First-principles data

Q: What does r2SCAN give for wurtzite aluminum antimonide?
A: The volume is 30 Å³/atom.
In experiments on AlSb (F-43m), the volume is 28.86 Å³/atom (diffraction).

Q: What does AM05 give for LaAuGa$_{2}$ (R$\bar{3}$m)?
A: The formation energy is -0.7 eV/atom.

Task: estimate the PBEsol result for NbOBr$_{2}$ (niobium oxide dibromide) (C2) (remark: doubtful: it includes the strain energy of another functional's geometry).
Answer: formation energy -1.7 eV/atom

Task: estimate the HSE06 result for Sc$_{2}$Ga$_{3}$N$_{5}$ (Imm2).
Answer: calculated smallest direct gap 3.688 eV